formula	symmetry	case	measured	functional	calculated VBM–CBM gap [eV]
Al5N6	Imm2	-	-	HSE06 hybrid DFT	1.49
AlPO4	P21/c	-	AlPO4 (phase not stated): optical gap = 8.1 eV	HSE06 hybrid DFT	7.01
YbSiN2	P21/c	-	-	HSE06 hybrid DFT	2.76
Ag2RhSiSe5	Pnma	-	-	r²SCAN+rVV10	0.87
antifluorite Rb2O	Fm-3m	-	-	HSE06 hybrid DFT	2.68
C54 TiSi2	Fddd	-	band gap = 0 eV (face-centred orthorhombic, a metal, no gap)	r2SCAN meta-GGA	0.00
BaGe2O4	P21/c	-	-	r2SCAN meta-GGA	4.17
Li4Mg4Zn4Ta7VN20	P1	-	-	HSE06 hybrid DFT	3.57
LaYRhAl4Si2	P4/nmm	-	-	r2SCAN meta-GGA	0.00
Fe3TaSe5	C2/m	-	-	r²SCAN+rVV10	0.00
Ba5Sb3	P63/mcm	-	-	r²SCAN+rVV10	0.24
BeB2C2	Pmmn	-	-	HSE06 hybrid DFT	1.08
BaCu3NbO5	Pc	-	-	r2SCAN meta-GGA	0.97
BaCaSn4	R-3m	-	-	r2SCAN meta-GGA	0.00
Nb6BiSb	Pm-3	-	-	HSE06 hybrid DFT	0.00
Y4FeAs4O	P21/m	-	-	r²SCAN+rVV10	0.00
BeTe2O3F4	Pmn21	-	-	G0W0 with spin-orbit coupling	6.42
Co3NiSn2	P21/m	-	-	r2SCAN meta-GGA	0.00
CrP2N5	P-1	-	-	HSE06+D3	3.24
Mn5NiSi6	P21	-	-	r2SCAN meta-GGA	0.00
RbKAgO(NO3)	Pca21	-	-	HSE06 hybrid DFT	2.21
SiB5C	Cm	-	-	r2SCAN meta-GGA	2.45
RbAlSiTe4	I222	-	-	HSE06 hybrid DFT	1.88
Mg2(BO3)(OH)	Pna21	-	-	HSE06 hybrid DFT	7.20
LaF3	Pm-3n	-	LaF3 (P-3c1): band gap = 11.2 eV (at an unstated temperature)	DD-RSH-CAM with spin-orbit coupling	10.40
AlO(NO3)	P63/m	start: r²SCAN	-	GW (G0W0 from r²SCAN)	7.68
Sr4Mo4O11	C2/m	-	-	r2SCAN meta-GGA	0.00
CuFeO2	Pmc21	-	CuFeO2 (delafossite, R-3m): band gap = 1.5 eV	HSE06 hybrid DFT	1.81
CsMg(BF4)3	R-3	-	-	HSE06 hybrid DFT	9.83
LiHg2InS4	I-42m	-	-	HSE06 hybrid DFT	1.80
MgAl2Se4 spinel	-	-	-	HSE06 hybrid DFT	2.57
BiPo2O5F	P3m1	-	-	r2SCAN meta-GGA	2.40